{"formula": "HfPd₂Ag", "sg": "#139", "xc": "HISS", "DOS within ~0.2 eV of EF [states/eV per atom]": 0.300, "Fermi-surface average of vF [10⁵ m/s]": 6.834}
{"formula": "Cu", "sg": "R-3m", "xc": "PBEsol", "DOS within ~0.2 eV of EF [states/eV per atom]": 0.306, "Fermi-surface average of vF [10⁵ m/s]": 10.07, "free-carrier plasma energy averaged over all directions [eV]": 8.703, "intraband plasma frequency ωp (E ∥ ab) [eV]": 8.694, "bare c-axis plasma frequency ωp,c [eV]": 8.720, "bulk resistivity × MFP, directional mean [10⁻¹⁶ Ω m²]": 6.799, "experiment": "Cu (Fm-3m): plasma energy 9.3 eV (optical constants), plasma energy 9.3 eV (bulk, Drude parameter)"}
{"formula": "Zn₂SnSiO₆", "sg": "#146", "case": "ε_biax = +1.2% in the (112̄0) plane", "xc": "r2SCAN+rVV10", "mean atomic volume [Å³ per atom]": 10}
{"formula": "ScVO₄", "sg": "#63", "xc": "r2SCAN0", "computed Eg^dir [eV]": 5.665, "experiment": "ScVO4 (I41/amd): optical gap 3.49 eV (77 K, lowest band of the luminescence excitation spectrum)"}
{"formula": "Ca4PAsBr2", "sg": "P2/m", "xc": "r2SCAN", "directionally averaged hole effective mass (harmonic mean) [mₑ]": 0.729}
{"formula": "Fe₅Ge", "sg": "#65", "xc": "r2SCAN", "mean atomic volume [Å³ per atom]": 12}
{"formula": "Al₄NP₃", "sg": "#38", "xc": "PBEsol", "frequency of the lowest Γ-point optical mode (negative values denote imaginary frequencies) [cm⁻¹]": 91.50}
{"formula": "rhombohedral Al₄C₃", "case": "uniaxially strained by -1.5% along [11̄00]", "xc": "PBEsol", "elastic strain energy [meV/atom]": 2.385, "σ (uniaxial, tension positive) [GPa]": -4.314}